Simulation summary

1. CoAlO$_{3}$ (R3c): r2SCAN+U net spin moment 0.00 μB/atom
2. Mg$_{6}$ZnFe$_{17}$O$_{31}$N (P1): DFT (r2SCAN) E$_{f}$ -1.92 eV/atom
3. ScIrSbTe5 (P21/m): r2SCAN+rVV10 E$_{f}$ -0.57 eV/atom
4. NiAs-type MnO (P63/mmc): r2SCAN+U V/N 10.8 Å³/atom [expt.: MnO (Fm-3m): volume 10.98 Å³/atom (diffraction)]
5. Sc$_{2}$Re (I4/mcm): DFT (r2SCAN) V/N 20.6 Å³/atom
6. Ni2Zr(CN2)N2 (C2/m): r2SCAN+rVV10 E$_{f}$ -0.24 eV/atom
7. ZrVGe$_{2}$ (Pbam), spin polarization neglected: DFT (r2SCAN) calculated density 7.22 g/cm³, cohesive energy E$_{c}$ 5.15 eV/atom, D(E$_{F}$) 0.563 per eV per atom
8. HfSbPS6 (No. 2): r2SCAN+rVV10 E$_{f}$ -0.77 eV/atom